Calculated properties

According to PBEsol+DMFT at 600 K, paramagnetic, Cu$_3$GdSr$_2$O$_7$ (Pmmm, No. 47) has a DMFT mass renormalization of 2.35, a Sommerfeld parameter γ per f.u. in dynamical mean-field theory (DMFT) of 16.5 mJ/(mol K²), a maximum DMFT instantaneous local moment √⟨m_z²⟩ of 0.89 μ_B, a maximum persistent local magnetic moment along one axis in the paramagnetic state (DMFT) of 0.34 μ_B and an E$_g$ (DMFT, paramagnetic) of 0.0 eV. According to r2SCAN, Zr$_5$HfN$_6$(11$\bar{2}$2) surface (P6$_3$/mcm, No. 193) has an electron work function of 3.5 eV. At the r2SCAN level, Heusler InTiCu$_2$ shows a compression modulus of 135 GPa. According to r2SCAN, CaK$_2$Br$_4$(111) surface (Pbam, No. 55) has a surface energy σ of 0.2 J/m2. Experimentally, Mn2FeMoO6 (R3) has an ordered moment of 4 μB (for Mn, 10 K, powder neutron diffraction). According to r2SCAN+U, Mn2FeMoO6 (P1) has a maximum local magnetic moment of 4.09 μ_B, a saturation magnetisation μ_0M_s of 0.42 T and a lowest energy among non-FM spin configurations, referenced to FM of -80 meV per magnetic atom. According to r2SCAN, the (111) surface of Fe3Ir4 (C2/m) has an electron work function of 4.7 eV. At the HSE06 fit to orders level, Mn$_2$Sr$_2$O$_5$ (Pbam, No. 55) (transition: Néel) shows a mean-field Néel temperature T_N from HSE06 energy mapping of 430 K, a Curie–Weiss temperature Θ$_{CW}$ from a spin-model fit to HSE06 energies of magnetic orders of -67 K, a magnon band width W$_{mag}$ (HSE06 fit to spin configurations) of 79 meV and a magnon velocity from HSE06 energy mapping of 14.9 km/s. At the r2SCAN level, RhCrTi$_2$(101) surface (P4/mmm, No. 123) shows an electron work function of 3.8 eV. At the r2SCAN level, Mo$_3$Si$_4$ (I4/mmm, No. 139) shows a decomposition energy ΔE$_d$ (compound minus competing phases) of 250 meV per atom, a cohesive energy E$_c$ of 5.28 eV atom⁻¹ and a Fermi-level density of states of 0.63 per eV per atom. According to r2SCAN, OsLi$_6$N$_4$ (P4$_2$/nmc, No. 137) (spin-paired calculation) has a D$_{calc}$ of 4.49 g cm⁻³, a cohesive energy E$_c$ of 3.85 eV atom⁻¹ and a Fermi-level density of states of 0.079 per eV per atom. According to spin-polarised G₀W₀@HSE06, VAl$_2$O$_5$ (Cmcm, No. 63) has an onset of empty d states above E$_C$ in HSE06-based G0W0 of 0.00 eV. According to r2SCAN, Co$_2$La$_2$O$_3$Se$_2$ (I4/mmm, No. 139) has a D$_{calc}$ of 6.54 g cm⁻³, a decomposition energy ΔE$_d$ (compound minus competing phases) of 43 meV per atom and a cohesive energy E$_c$ of 5.61 eV atom⁻¹. According to r2SCAN, Pt$_3$Si (C2/m, No. 12) has a V/N of 15 Å³ per atom. At the r2SCAN+U level, Ba3V4O13 (C2/c) shows an enthalpy of formation of -2.8 eV atom⁻¹. According to r2SCAN, PbBa$_2$ (Pnma, No. 62) has a shear modulus G of 11 GPa and a Young's modulus E of 28 GPa. According to HSE06, V$_2$Ba$_3$O$_7$ (I4/mmm, No. 139) has a calculated E$_g$^dir of 1.80 eV.